{"formula": "cubic Ag (silver)", "sg": "Fm-3m, #225", "case": "(0 0 1)-oriented surface, thickness t = 6.1 Å", "xc": "WC", "calculated energy band gap [eV]": 0.00, "measured": "bulk Ag (Fm-3m): band gap = 0 eV (a metal, no gap)"}
{"formula": "trigonal CsRbCl2 (10-10)", "sg": "P-3m1, #164", "case": "thickness t = 4.0 Å", "xc": "HSE06@PBE", "calculated energy band gap [eV]": 5.69}
{"formula": "ScGa3O6", "sg": "R3", "xc": "HSE03", "calculated energy band gap [eV]": 4.84}
{"formula": "cubic strontium titanate", "sg": "Pm-3m, #221", "xc": "HSE06", "calculated energy band gap [eV]": 3.19, "measured": "band gap = 3.2 eV (powder, photoelectrochemical photocurrent spectrum)"}
{"formula": "trigonal Mo2WO9", "sg": "P-3m1, #164", "xc": "PBE", "calculated energy band gap [eV]": 0.00}
{"formula": "rhombohedral MgSiN2 (magnesium silicon nitride)", "sg": "R3m, #160", "case": "(11-20)-oriented surface, thickness t = 4.6 Å", "xc": "HSE06@PBE", "calculated energy band gap [eV]": 2.57, "measured": "bulk MgSiN2 (Pna21): band gap = 5.6 eV (X-ray emission and absorption)"}
{"formula": "cubic Mo3Ni (1 1 1)", "sg": "Pm-3m, #221", "case": "thickness t = 8.8 Å", "xc": "PBEsol", "calculated energy band gap [eV]": 0.00}
{"formula": "monoclinic Al2GeSiO7", "sg": "Cm, #8", "xc": "r²SCAN", "calculated energy band gap [eV]": 4.43}
{"formula": "C", "sg": "Fd-3m", "case": "(110) surface, 3.8 Å film, hydrogen-capped", "xc": "HSE06@PBE", "calculated energy band gap [eV]": 3.58, "measured": "bulk C (diamond, Fd-3m): band gap = 5.5 eV (298 K)"}
{"formula": "SnO2 (tin dioxide)", "case": "(001) film, around 8 angstroms thick, outermost tin swapped out for hafnium", "xc": "RPBE", "calculated energy band gap [eV]": 1.21}
{"formula": "2H-LiNbS2 (11-20)", "case": "thickness t = 8.3 Å", "xc": "PBEsol", "remark": "doubtful: the gap is so narrow that the bands may be crossed or inverted", "calculated energy band gap [eV]": 0.04}
{"formula": "4H-silicon carbide", "xc": "PBE0@PBE", "calculated energy band gap [eV]": 3.79, "measured": "band gap = 3.26 eV (4H, indirect)"}
{"formula": "zinc-blende boron phosphide (1 1 0)", "case": "thickness t = 11.3 Å", "xc": "r²SCAN+D4", "calculated energy band gap [eV]": 0.47, "measured": "bulk BP (F-43m): band gap = 2.0 eV (300 K)"}
{"formula": "metacinnabar (mercury sulfide)", "xc": "HSE03", "calculated energy band gap [eV]": 0.25, "measured": "HgS (F-43m): optical gap = 0.54 eV (film, absorption edge from transmission and reflection)"}
{"formula": "trigonal GaAlAsSb", "sg": "P3m1, #156", "xc": "rSCAN", "calculated energy band gap [eV]": 0.00}
{"formula": "monoclinic BiSbTe3", "sg": "C2/m, #12", "case": "sheet, 1 ML", "xc": "PBE+D3(BJ)", "calculated energy band gap [eV]": 0.88}
{"formula": "rhombohedral HfTiH4 (11-20)", "sg": "R-3m, #166", "case": "thickness t = 8.2 Å", "xc": "PBE", "calculated energy band gap [eV]": 0.00}
{"formula": "diamond cubic silicon (1 1 1)", "case": "film thickness: 9.4 Å, termination: H", "xc": "LDA", "calculated energy band gap [eV]": 1.03, "measured": "bulk Si (diamond cubic, Fd-3m): band gap = 1.12 eV (300 K, absorptance spectroscopy with Tauc analysis)"}
{"formula": "HfTiO4", "sg": "C2/m", "case": "(100) surface, 5.0 Å film", "xc": "PBE", "calculated energy band gap [eV]": 2.32, "measured": "HfTiO4 (orthorhombic, Pbcn): optical gap = 3.42 eV (film, as deposited, indirect allowed transition, XPS Hf:Ti 0.48:0.52, optical absorption)"}
{"formula": "monoclinic WTeO6", "sg": "P21, #4", "xc": "PBEsol", "calculated energy band gap [eV]": 0.43}
{"formula": "triclinic BiInI2Br4", "sg": "P1, #1", "xc": "LDA", "calculated energy band gap [eV]": 1.77}
{"formula": "orthorhombic zinc silicon nitride (1 0 0)", "case": "thickness t = 5.2 Å", "xc": "PBEsol", "calculated energy band gap [eV]": 2.30}
{"formula": "orthorhombic Al3P2As (1 0 0)", "sg": "Pmn21, #31", "case": "thickness t = 9.9 Å", "xc": "RPBE", "calculated energy band gap [eV]": 1.01}
{"formula": "rhombohedral YScAl2O6", "sg": "R32, #155", "xc": "RPBE", "calculated energy band gap [eV]": 4.02}
{"formula": "rock-salt scandium nitride", "xc": "HSE06", "calculated energy band gap [eV]": 0.86, "measured": "band gap = 0.9 eV"}
{"formula": "cubic MgIr2Si (1 1 0)", "sg": "Fm-3m, #225", "case": "thickness t = 8.4 Å", "xc": "r²SCAN", "calculated energy band gap [eV]": 0.00}
{"formula": "rhombohedral Ag4AlGa3O8", "sg": "R-3m, #166", "xc": "HSEsol", "calculated energy band gap [eV]": 2.22}
{"formula": "orthorhombic AgCuS (silver copper sulfide)", "sg": "Cmcm, #63", "xc": "PBEsol", "remark": "doubtful: the gap is so narrow that the bands may be crossed or inverted", "calculated energy band gap [eV]": 0.11, "measured": "AgCuS (room-temperature orthorhombic (beta), Cmc21): band gap = 0.9 eV (optical diffuse reflectance)"}
{"formula": "tetragonal CuSe (copper(II) selenide)", "sg": "P4/nmm, #129", "case": "sheet, 1 ML", "xc": "PBE+D3(BJ)", "calculated energy band gap [eV]": 0.00}
{"formula": "WGeSi", "sg": "I4mm", "case": "(100) surface, 8.1 Å film", "xc": "r²SCAN+SOC", "calculated energy band gap [eV]": 0.00}
{"formula": "zinc-blende cadmium telluride (1 1 0)", "case": "thickness t = 6.9 Å", "xc": "PBE+D3", "calculated energy band gap [eV]": 1.54, "measured": "bulk CdTe (zincblende, F-43m): band gap = 1.56 eV (300 K)"}
{"formula": "hexagonal BAs (boron arsenide)", "sg": "P63/mmc, #194", "case": "sheet, 1 ML", "xc": "HSE06", "calculated energy band gap [eV]": 1.19, "measured": "bulk BAs (cubic (zinc blende), F-43m): band gap = 1.82 eV (single crystal, 300 K, UV-visible absorption)"}